Compound  Space group  Method  Result  measured
IrHf2NbO8  Cmm2, No. 35  GGA-PBE  reciprocal of the direction-averaged inverse hole effective mass 1.413 m₀  -
rutile GeO2  -  AM05  volume per atom 9.7 Å3/atom  volume = 9.22 Å³/atom (diffraction)